HgGe<sub>2</sub>Sn<sub>2</sub>Te<sub>5</sub> [Imm2] by r2SCAN meta-GGA => volume 29.3 Å³ per atom
Ta<sub>2</sub>Mo<sub>3</sub> [R-3m] by r2SCAN meta-GGA => formation energy -0.18 eV per atom
K2BaCd2O4 [C2/m] by r2SCAN meta-GGA => mean electron effective mass 0.48 electron masses
Na3AuO [Pm-3m], +3% biaxial strain in the (001) plane by BEEF-vdW => energy relative to the unstrained cell 6.444 meV/atom, mean in-plane stress, positive in tension 1.759 GPa
Li<sub>2</sub>YSbTeSe<sub>3</sub> [Pm] by GGA-PBEsol => volume 23.7 Å³ per atom
ScPdGe [P-62m] by MACE-MPA-0 (machine-learned potential) => formation energy -0.95 eV per atom
ordered Sc<sub>0.5</sub>Al<sub>0.5</sub>N [P4/mmm], ε<sub>biax</sub> = +2.4% in the (001) plane by GGA-PBEsol (remark: without LO-TO splitting) => highest zone-center phonon frequency 648 cm⁻¹
Sr<sub>2</sub>PdAlGa<sub>2</sub> [P-6m2] by GGA-PBEsol => density of states within about 0.4 eV of the Fermi level 0.601 states/eV per atom, highest zone-centre vibration of the computed cell 310.2 cm⁻¹, energy of mixing from Sr2PdGa3 and Sr2PdAl3 in the P-6m2 structure 0.063 meV/atom
Mg2Cd3Se2Te3 [Imm2] by r2SCAN+D4 => mean electronic relative permittivity 6.019, long-wavelength refractive index (mean over directions) 2.453
VW [Fd-3m], ε<sub>biax</sub> = +0.75% in the (111) plane by HSE06 hybrid DFT => lowest optical phonon at the zone centre (negative if imaginary) 195.7 cm⁻¹
SeTe<sub>2</sub> [P1], ε<sub>biax</sub> = +0.5% in the (001) plane by r2SCAN+D3(BJ) => calculated smallest direct gap 0.576 eV
ordered In<sub>0.75</sub>Al<sub>0.25</sub>P [I-42m] by GGA-PBEsol => lowest optical phonon at the zone centre (negative if imaginary) 71.98 cm⁻¹, mean lattice thermal conductivity at 300 K 33.22 W/(m K), lattice thermal conductivity across the c axis at 300 K 34.40 W/(m K), lattice thermal conductivity along the c axis at 300 K 30.87 W/(m K), mean lattice thermal conductivity at 300 K with a single isotope of each element 33.42 W/(m K)
InAl<sub>2</sub>PAs<sub>2</sub> [I-4m2], -3% axial strain in the [110] direction by r2SCAN meta-GGA (remark: without LO-TO splitting) => highest zone-center phonon frequency 412 cm⁻¹
ScNiRh<sub>2</sub>B<sub>2</sub> [Cccm] by r2SCAN meta-GGA => volume 11.9 Å³ per atom
BaAuZn<sub>2</sub> [R3m] by HSE06 hybrid DFT => formation energy -0.40 eV per atom
NiGaSn [F-43m] by GGA-PBEsol => volume 17.1 Å³ per atom
ScInPbI6 [P312] by PET-OMat-S (machine-learned potential) => lowest optical phonon at the zone centre (negative if imaginary) 15.98 cm⁻¹
iron thiochromite [C2/m], ε<sub>biax</sub> = -1.6% in the (001) plane by HSE06 hybrid DFT => volume 13.1 Å³ per atom [measured: unstrained FeCr2S4 (Fd-3m): volume = 17.85 Å³/atom (diffraction)]
ordered Sn<sub>0.5</sub>Ge<sub>0.5</sub>S<sub>2</sub> [I-4], (100) biaxial strain, ε<sub>∥</sub> = +4.5%, ε<sub>⊥</sub> = 0 by DFT-LDA => energy relative to the unstrained cell 17.44 meV/atom, mean in-plane stress, positive in tension 2.481 GPa
Ta2C [P-31m] by r2SCAN meta-GGA => density of states within about 0.2 eV of the Fermi level 0.320 states/eV per atom
SrAuSi [P6<sub>3</sub>/mmc] by r2SCAN meta-GGA => formation energy -0.71 eV per atom
Ba<sub>3</sub>Al<sub>2</sub>Zn [P4/mmm] by GGA-PBEsol => density of states within about 0.2 eV of the Fermi level 0.791 states/eV per atom, Drude plasma energy (mean over directions) 3.985 eV, Drude plasma energy (in the basal plane) 4.156 eV, Drude plasma energy (along c) 3.618 eV, resistivity times mean free path, ρλ (mean over directions) 16.83 10⁻¹⁶ Ω m², resistivity times mean free path, ρλ (in the basal plane) 15.02 10⁻¹⁶ Ω m²
IrAl<sub>5</sub> [Pmmm] by HSE06 hybrid DFT (remark: without LO-TO splitting) => highest zone-center phonon frequency 406 cm⁻¹
gallium orthoniobate [F-43m] by optB86b-vdW => mean electron effective mass 0.83 electron masses